DFT results

According to PET-MAD-S 1.6 (machine-learned potential), sodium barium indium phosphide (NaBaIn₃P₄) (space group P4̄3m, #215) has a ΔHf of -0.39 eV/atom.

According to DFT-LDA, Ti3CN2 (space group P21/m) has a ΔHf of -1.80 eV/atom.

According to WC, indium gallium aluminum phosphide (InGaAlP₃) (space group Cm, #8) (remark: doubtful: it includes the strain energy of another functional's geometry) has a ΔHf of -0.39 eV/atom.

At the GGA-PBEsol level, In₄Al₂N₄AsP (space group Cm, #8) shows a ΔHf of -0.23 eV/atom.

According to GGA-PBE, silver rhenium oxide (AgReO₄) (space group I4₁/a, #88) (remark: doubtful) has a ΔHf of -1.29 eV/atom. As measured, AgReO4 (I41/a) has a formation enthalpy of -176 kcal/mol, or -1.27 eV/atom (298 K).

According to vdW-DF-cx, intermetallic VAlBi (space group P3₁12, #151) has a ΔHf of 0.24 eV/atom.

According to GGA-PBE, KF (space group Fm-3m) has a ΔHf of -2.71 eV/atom. Experiment gives KF (Fm-3m) a formation enthalpy of -567 kJ/mol, or -2.94 eV/atom (298.15 K, National Bureau of Standards evaluated thermochemical data).

According to GGA-PBEsol, indium aluminum gallium antimonide (In₄Al₃GaSb₈) (space group I4̄m2, #119) has a ΔHf of -0.08 eV/atom.